Computed values

formula & symmetry & system & functional & result & experiment \\
\hline
MoSiC$_2$ & R3m & - & optB88-vdW & near-Fermi-level density of states (DOS, window half-width ≈ 0.2 eV) 0.390 states/eV per atom; average band velocity magnitude at E$_F$ 2.998 10⁵ m/s & - \\
LiAg & Pm-3m & on the lattice of MgAg & r2SCAN & near-Fermi-level density of states (DOS, window half-width ≈ 0.2 eV) 0.281 states/eV per atom; direction-averaged Drude plasma frequency 7.022 eV; ρ × λ (directional average) 11.48 10⁻¹⁶ Ω m² & - \\
AgAl & P2/m & - & r2SCAN & near-Fermi-level density of states (DOS, window half-width ≈ 0.2 eV) 0.311 states/eV per atom & - \\
B2 CoAl & - & [001] axis strained uniaxially by -2% & optB88-vdW & near-Fermi-level density of states (DOS, window half-width ≈ 0.2 eV) 0.425 states/eV per atom; elastic strain energy 3.260 meV/atom; uniaxial stress (+ tensile, − compressive) -5.190 GPa & - \\
nickeline (NiAs) & - & - & PBEsol & near-Fermi-level density of states (DOS, window half-width ≈ 0.2 eV) 0.567 states/eV per atom; direction-averaged Drude plasma frequency 6.551 eV; bare in-plane plasma frequency ω$_p$,ab 6.513 eV; c-axis Drude plasma frequency 6.627 eV; ρ × λ (directional average) 8.001 10⁻¹⁶ Ω m²; ρ$_{0λ}$ within the basal plane 8.166 10⁻¹⁶ Ω m² & - \\
bcc K & - & - & r2SCAN & near-Fermi-level density of states (DOS, window half-width ≈ 0.2 eV) 0.703 states/eV per atom; average band velocity magnitude at E$_F$ 8.987 10⁵ m/s; direction-averaged Drude plasma frequency 4.250 eV; ρ × λ (directional average) 22.84 10⁻¹⁶ Ω m² & plasma energy = 3.72 eV (bcc, optical) \\
hcp Y & - & - & PBEsol & near-Fermi-level density of states (DOS, window half-width ≈ 0.2 eV) 1.944 states/eV per atom; isotropic shear modulus μ (Hill approximation) 26.77 GPa; Young's modulus (Voigt–Reuss–Hill average) 66.37 GPa; elastic stiffness coefficient c$_{11}$ 77.26 GPa; elastic stiffness coefficient c$_{12}$ 23.96 GPa; elastic stiffness coefficient c$_{13}$ 24.16 GPa & shear modulus = 25.5 GPa (α), Young's modulus = 66.3 GPa (hcp, production-grade metal), C11 = 77.9 GPa (295 K, measured values compiled by Hearmon), C12 = 29.2 GPa (hexagonal, single crystal, 298 K), C13 = 20 GPa (α, single crystal) \\
Ag & Fm-3m & - & PBE & near-Fermi-level density of states (DOS, window half-width ≈ 0.2 eV) 0.273 states/eV per atom; average band velocity magnitude at E$_F$ 14.03 10⁵ m/s & - \\
TaP & P$\bar{6}$m2 & - & LDA & near-Fermi-level density of states (DOS, window half-width ≈ 0.2 eV) 0.156 states/eV per atom; average band velocity magnitude at E$_F$ 3.691 10⁵ m/s & - \\
ThCr2Si2-type ScCo$_2$Si$_2$ & - & - & LDA & near-Fermi-level density of states (DOS, window half-width ≈ 0.2 eV) 0.501 states/eV per atom & - \\
ε-Ti2N & P42/mnm & - & PBE & near-Fermi-level density of states (DOS, window half-width ≈ 0.2 eV) 0.479 states/eV per atom & - \\
rocksalt InTe & - & - & PBEsol+SOC & near-Fermi-level density of states (DOS, window half-width ≈ 0.2 eV) 0.456 states/eV per atom; average band velocity magnitude at E$_F$ 10.10 10⁵ m/s & - \\
Cu & Fm-3m & - & PBE & near-Fermi-level density of states (DOS, window half-width ≈ 0.2 eV) 0.306 states/eV per atom; average band velocity magnitude at E$_F$ 10.86 10⁵ m/s & - \\
Ta$_2$CuAl$_5$ & P4/mmm & - & r²SCAN+D3(BJ) & near-Fermi-level density of states (DOS, window half-width ≈ 0.2 eV) 0.480 states/eV per atom & - \\
hexagonal Ag2O & P-3m1 & on the lattice of Ag2F & rSCAN & near-Fermi-level density of states (DOS, window half-width ≈ 0.2 eV) 0.828 states/eV per atom; average band velocity magnitude at E$_F$ 2.415 10⁵ m/s & - \\
α-Sn & - & - & PBEsol & near-Fermi-level density of states (DOS, window half-width ≈ 0.2 eV) 0.071 states/eV per atom; isotropic shear modulus μ (Hill approximation) 21.61 GPa; Young's modulus (Voigt–Reuss–Hill average) 55.32 GPa; elastic stiffness coefficient c$_{11}$ 62.14 GPa; elastic stiffness coefficient c$_{12}$ 31.79 GPa; elastic stiffness coefficient c$_{44}$ 27.39 GPa & C11 = 69 GPa (gray tin, 300 K), C12 = 29 GPa (diamond), C44 = 36.2 GPa (gray tin); Sn (I41/amd): shear modulus = 20 GPa, Young's modulus = 44.3 GPa (tensile) \\